We ran DFT (PBEsol) on Pd₂Au₃In₂Sb₃ (P2/m, no. 10) and found that its density of states N(E) averaged over approximately EF ± 0.2 eV is 0.406 states/eV per atom.
We ran PW91 on Ta2Nb2WGe5 (R-3m) and found that its density of states N(E) averaged over approximately EF ± 0.2 eV is 0.719 states/eV per atom.
We ran DFT (PBE) on Cd3Ga2O6 (R3m) (+1.5% uniaxial strain along [11-20]) and found that its E_strain is 0.263 meV/atom and its axial stress under uniaxial loading (tensile positive) is 0.387 GPa.
When HgZn₂S₂Se (Imm2, no. 44) is calculated with DFT (PBEsol) (remark: doubtful), the hole effective mass (harmonic mean over directions) is 0.202 mₑ.
We ran DFT (PBEsol) on PbMg3S4 (R3m) (at 6 GPa) and found that its calculated minimum vertical band gap is 1.557 eV.
When RbNaNiF₄ (I4mm, no. 107) is calculated with DFT (PBEsol), the magnetic moment is 0.29 μB/atom.
When jimboite (Mn₃B₂O₆) is calculated with PBE+U, the unit cell dimension a is 4.692 Å, the b is 5.762 Å and the c-axis length is 8.813 Å. Experiment gives it a = 4.633, b = 5.638, c = 8.714 Å (diffraction, on the paper's own axes).
When PbGe (F-43m) is calculated with PET-OMAD-S (machine-learned potential), the Hill shear modulus is 10.26 GPa, the Young's modulus E in the Hill approximation is 28.28 GPa, the elastic stiffness coefficient c11 is 45.11 GPa, the elastic stiffness coefficient c12 is 35.67 GPa and the elastic stiffness coefficient c44 is 17.11 GPa.
When In₂GaAlO₆ (Cm, no. 8) (+2% biaxial strain in the (001) plane) is calculated with DFT (PBE), the E_strain is 5.067 meV/atom and the mean biaxial stress (tension positive) is 3.452 GPa.
We ran PET-OMat-S (machine-learned potential) on TaNbO₄ (P4̄2₁m, no. 113) (remark: without LO-TO splitting) and found that its top zone-centre optical mode is 725 1/cm.
When Hf₃ZrSe₅Te₃ (Pm, no. 6) (-4.5% biaxial strain in the (001) plane, other dimensions held) is calculated with PBE+D3(BJ), the calculated bandgap energy is 0.00 eV.
We ran GFN1-xTB (tight binding) on 4H-GeC (P63mc) (-2% biaxial strain in the (0001) plane) and found that its cell volume per atom is 12.0 Å3/atom.
When Mg₂ZnO₃ (P3̄m1, no. 164) (+1% biaxial strain in the (11-20) plane, other dimensions held) is calculated with DFT (PBEsol), the hole effective mass (harmonic mean over directions) is 1.060 mₑ, the E_strain is 2.134 meV/atom and the mean biaxial stress (tension positive) is 3.942 GPa.
We ran MACE-MPA-0 (machine-learned potential) on Li₂NiAs₂ (Cmcm, no. 63) and found that its incompressibility is 34 GPa.
When LuFeIn3 (P4/mmm) is calculated with DFT (PBE), the cell volume per atom is 21.2 Å3/atom.
When MgZnO₂ (Pmn2₁, no. 31) (+1.6% biaxial strain in the (001) plane) is calculated with GW (G0W0@PBE), the calculated bandgap energy is 3.42 eV. When Mg0.5Zn0.5O (alloy) is measured, the band gap is 4.5 eV (film).